DFT results

PBE0 predicts that ordered Cs<sub>0.5</sub>K<sub>1.5</sub>S (space group Fmmm, #69) has a calculated energy band gap of 3.65 eV.
HSE06 predicts that Al<sub>2</sub>Se<sub>3</sub>S<sub>2</sub> (space group Cm, #8) (fixed Ga<sub>2</sub>Se<sub>3</sub>S<sub>2</sub> cell) has a B<sub>0</sub> of 15 GPa.
PBEsol predicts that ZrPt<sub>3</sub>Ge<sub>2</sub>Si<sub>2</sub> (space group Pm, #6) has a mass per unit volume of 10.77 g cm⁻³, an average distance from each atom to its closest neighbor of 2.454 Å, a cell parameter a of 6.260 Å, a b-axis lattice constant of 3.772 Å, a c-axis lattice parameter of 6.339 Å and a conventional unit cell angle β of 115.3 deg.
OFR2 gives SnCd<sub>3</sub>Se<sub>4</sub> (space group P2/c, #13) a calculated energy band gap of 0.00 eV.
HSE06 gives Sr<sub>3</sub>AlO<sub>4</sub>F (space group I4/mcm, #140) a calculated energy band gap of 5.90 eV.
PBEsol gives NaAg2ScCl6 (space group R3) an E<sub>f</sub> of -1.42 eV/atom.
r2SCAN predicts that In3AlNAs3 (space group P3m1) has a mass per unit volume of 5.372 g cm⁻³, an average distance from each atom to its closest neighbor of 2.404 Å, a cell parameter a of 4.041 Å, a c-axis lattice parameter of 13.34 Å and an average distance from the In site to its first coordination shell of 2.478 Å.
MEAM (force field) gives NiCo3 (space group P4/mmm) a lowest optical phonon frequency at Γ (imaginary shown as negative) of 111.9 cm⁻¹.
r2SCAN+rVV10 predicts that Ti<sub>3</sub>V<sub>3</sub>MoCo (space group R3, #146) has a mean density of states in a window of roughly ±0.4 eV centred on E<sub>F</sub> of 1.075 states/eV per atom and a relative energy vs. R-3 ordering of 18.50 meV atom⁻¹.
PBEsol gives CoPt3 (space group Pm-3m) (-1.5% uniaxial strain along [110]) (remark: doubtful) a total magnetic moment per atom of 0.70 μB/atom. Measurements on unstrained Co0.25Pt0.75 (Pm-3m) find a saturation moment per atom of 0.7 μB.
HSEsol gives Zr<sub>5</sub>CrN<sub>6</sub> (space group C2/m, #12) (remark: not the ground state) a largest local spin magnetic moment μ<sub>spin</sub> of 2.545 μB.
r2SCAN-L predicts that rhombohedral ScCuO<sub>2</sub> ((0001) biaxial strain, ε = +3%) (remark: doubtful) has a hole effective mass m<sub>h</sub>* harmonically averaged over directions of 1.056 m₀.